Compound & Space group & Method & Isotropic shear modulus [GPa] & Isotropic Young's modulus [GPa] & Isotropic Poisson's ratio & Elastic constant C11 [GPa] & Elastic constant C12 [GPa] & Elastic constant C13 [GPa] & measured \\
\hline
Mg$_{2}$Si & Fm$\bar{3}$m & r2SCAN0 & 53.4 & 124 & 0.157 & 134 & 23.4 & 23.4 & shear modulus = 47.6 GPa (single crystal, isotropic average of measured single-crystal elastic constants), Young's modulus = 120 GPa (antifluorite), Poisson's ratio = 0.18, C11 = 121 GPa (300 K), C12 = 22 GPa \\
ZrW$_{2}$O$_{8}$ & P2$_{1}$3 & r2SCANh & 33.5 & 90.5 & 0.352 & 159 & 73.6 & 73.6 & C11 = 161.8 GPa (0 K, resonant ultrasound), C12 = 75.5 GPa (0 K, resonant ultrasound) \\
HgTe & F-43m & B3LYP & 14.4 & 37.8 & 0.311 & 44.7 & 27.7 & 27.7 & shear modulus = 14.7 GPa, Young's modulus = 39.4 GPa (290 K, Hill average from single-crystal stiffnesses), Poisson's ratio = 0.344 (isotropic average of measured elastic constants), C11 = 53.61 GPa (sphalerite, 300 K), C12 = 35.8 GPa (zincblende, 300 K) \\
scheelite-type ZrGeO$_{4}$ & - & optB86b-vdW & 90.7 & 239 & 0.316 & 396 & 170 & 132 & - \\
Cr$_{3}$C$_{2}$ & Pnma & BLYP & 142 & 365 & 0.286 & 406 & 190 & 223 & shear modulus = 182 GPa (polycrystal, ultrasonic interferometry), Young's modulus = 400 GPa, Poisson's ratio = 0.28 \\
corundum-type V2O3 & R-3c & RPBE & 92.2 & 238 & 0.292 & 283 & 122 & 149 & shear modulus = 81.2 GPa (α-Al2O3 type (trigonal), single crystal, 298 K, Hill average, ultrasonic pulse), Poisson's ratio = 0.294 (α-Al2O3 type (trigonal), single crystal, 298 K, Hill average, ultrasonic pulse), C11 = 256 GPa (high-temperature metallic phase, 273 K), C12 = 71.5 GPa (high-temperature metallic phase, 298 K), C13 = 148 GPa (trigonal, single crystal, 293 K, ultrasonic) \\
body-centered cubic Ta & - & optB88-vdW & 57.1 & 156 & 0.369 & 262 & 168 & 168 & shear modulus = 68.9 GPa (fiber), Young's modulus = 185.7 GPa (bcc), Poisson's ratio = 0.342 (fiber), C11 = 261 GPa (bcc), C12 = 161 GPa (bcc, single crystal, 298 K) \\
CaCu5-type LaNi$_{5}$ & P6/mmm & DFT-r2SCAN & 62.2 & 164 & 0.314 & 215 & 114 & 96.4 & shear modulus = 62.34 GPa (polycrystal, 0 K, resonant ultrasound), Young's modulus = 162.8 GPa (0 K, resonant ultrasound), Poisson's ratio = 0.31 (ultrasound), C11 = 190 GPa (hexagonal), C12 = 96.9 GPa (hexagonal), C13 = 84.8 GPa (hexagonal) \\
orthorhombic perovskite NaMnF$_{3}$ & - & PBE0 & 28.7 & 74.8 & 0.305 & 118 & 41.2 & 50.8 & - \\
wurtzite CdS & - & DFT-HSE06 & 18.5 & 50.2 & 0.359 & 85.4 & 49.6 & 42.3 & shear modulus = 15 GPa (hexagonal, 293 K, polycrystal average from single-crystal data), Young's modulus = 45 GPa, Poisson's ratio = 0.38, C11 = 81 GPa (wurtzite, single crystal, isothermal, static bending and torsion), C12 = 50.4 GPa (single crystal, 298 K), C13 = 46.2 GPa (single crystal, 298 K) \\
NaCl-type YbS & - & r2SCAN+D4 & 57.2 & 135 & 0.178 & 187 & 11.1 & 11.1 & - \\
D03 Fe$_{3}$Si & - & BEEF-vdW & 84.4 & 222 & 0.317 & 254 & 178 & 178 & shear modulus = 88 GPa (experimental value quoted from Rausch and Kayser), Young's modulus = 200 GPa (polycrystal, 293 K, flexural resonance), C11 = 232 GPa (single crystal, 293 K, ultrasonic), C12 = 156 GPa (single crystal, 293 K, ultrasonic) \\